First-principles data

cubic Pr₃Pt₃Sb₄ (I4̄3d) was studied in r2SCAN meta-GGA, where its formation energy from the elements equals -1.1 eV atom⁻¹.
Ru4Al3 (R-3) was studied in r2SCAN meta-GGA, where its maximum atomic magnetic moment μ_max equals 1.44 μ_B, its magnetisation μ0M equals 0.00 T, its magnitude of the spin polarization at the Fermi level equals 0.00 % and its E(lowest non-FM order) − E(FM) equals -7 meV per magnetic atom.
A (001) slab of orthorhombic As₄BeSi₃Ta₄ (Amm2) was studied in r2SCAN meta-GGA, where its r2SCAN-calculated fluorine adsorption energy ΔE_F equals -0.03 eV.
Within an optimally tuned hybrid with spin-orbit coupling, rhombohedral AsBa₂CdNaS₃Sr (R3m) is found to have a computed band-gap energy of 2.1 eV.
Within r2SCAN meta-GGA, tetragonal Br₅Cs₃Zn (I4/mcm) is found to have a shear modulus of 7 GPa and a Young's modulus (Y) of 17 GPa.
Within r2SCAN meta-GGA, a neutral N vacancy in rhombohedral LaMoN₃ (R3c) (nitrogen chemical potential at its upper limit) is found to have an energy of formation of 1.1 eV.
Within r2SCAN meta-GGA, CsZr12Sb8N8 (R-3m) is found to have a computed band-gap energy of 0.0 eV.
orthorhombic NiPd₂Ti (Cmcm) was studied in r2SCAN meta-GGA, where its atomic volume equals 14 Å³/atom.
Within a learned potential, on a structure that the potential relaxed and DFT didn't, tetragonal Ag₄BiF₈K (I4̄) is found to have a V_MLIP (MLIP-relaxed geometry, not DFT-relaxed) of 14.22 Å³/atom, a formation energy from a machine-learning potential on its own relaxed structure without DFT relaxation of -1.689 eV atom⁻¹ and a MLIP energy above competing phases (MLIP-relaxed structure, no DFT relaxation) of 25 meV/atom.
Within r2SCAN meta-GGA, cubic NZr₂ (Fd3̄m) is found to have an atomic volume of 16 Å³/atom.
triclinic NbO₆Re (P1̄) was studied in HSE06 under pressure (with r²SCAN+rVV10's cells and pressures), where its change in the lowest direct HSE06 energy gap per unit volumetric strain equals 1.76 eV.
Within a hybrid's calculation of manganese's light (HSE06 ΔSCF on r²SCAN+U's structure, scaled to measurement), rhombohedral Ca₃F₁₀Sr₂ (R3̄m) (ion: Mn2+) is found to have a Mn²⁺ emission energy of 2.46 eV.
Within DFT (PBEsol), a (001) slab of tetragonal AcGe₂Ru₂ (I4/mmm) is found to have an E_vac − EF of 2.2 eV.
monoclinic CdH₂Rb₂Te₂Zn (P2₁/m) was studied in r²SCAN+rVV10, where its D_calc equals 4.07 g/cm^3, its ΔE vs. competing phases equals 50 meV/atom and its E_coh per atom equals 2.40 eV atom⁻¹.
Within r2SCAN meta-GGA, rhombohedral O₃RhZn (R3̄) (remark: the magnetic order is undecided) is found to have a magnetic moment per atom of 0.2 Bohr magnetons per atom.
cubic Au₂CuZn (Fm3̄m) was studied in r2SCAN meta-GGA, where its magnetic moment per atom equals 0.0 Bohr magnetons per atom.
monoclinic FrS₃Sb (P2₁) was studied in HSE06 hybrid DFT, where its computed minimum direct band gap equals 2.79 eV and its computed Eg^SOC equals 2.60 eV.
Ca6Sn2O (Fm-3m) was studied in r2SCAN meta-GGA, where its D_calc equals 3.45 g/cm^3, its ΔE vs. competing phases equals 30 meV/atom and its E_coh per atom equals 3.66 eV atom⁻¹.
triclinic AlBr₆LiNi (P1̄) was studied in r2SCAN meta-GGA (remark: the magnetic order is undecided), where its maximum atomic magnetic moment μ_max equals 1.58 μ_B, its magnetisation μ0M equals 0.09 T and its E(lowest non-FM order) − E(FM) equals -2 meV per magnetic atom.
A (021) slab of monoclinic CuGa₂O₆P (C2/m) was studied in r2SCAN meta-GGA (remark: may be polar), where its surface energy σ equals 0.7 J m-2.
The (001) surface of BiTa6O10(AsO4)5 (P-4) (against: Si) was studied in band alignment (HSE06, as a correction to r²SCAN+rVV10), where its ΔEc vs Si (HSE06) equals -3.32 eV, its energy barrier for hole transfer from silicon calculated with the HSE06 hybrid functional equals 5.25 eV and its HSE06 carrier barrier min(ΔEc, ΔEv) from Si equals -3.32 eV.
Within r2SCAN meta-GGA, trigonal MnNi₃Sn₂ (P3̄m1) is found to have a D_calc of 9.05 g/cm^3, a ΔE vs. competing phases of 74 meV/atom, an E_coh per atom of 4.12 eV atom⁻¹ and a density of states at the Fermi energy of 0.39 per eV per atom.
Within r2SCAN meta-GGA, orthorhombic Co₃Ge (Cmcm) is found to have a shear modulus of 73 GPa and a Young's modulus (Y) of 195 GPa.
Within r²SCAN+rVV10, rhombohedral FO₃SeY₃ (R3̄m) is found to have a formation energy from the elements of -3.7 eV atom⁻¹.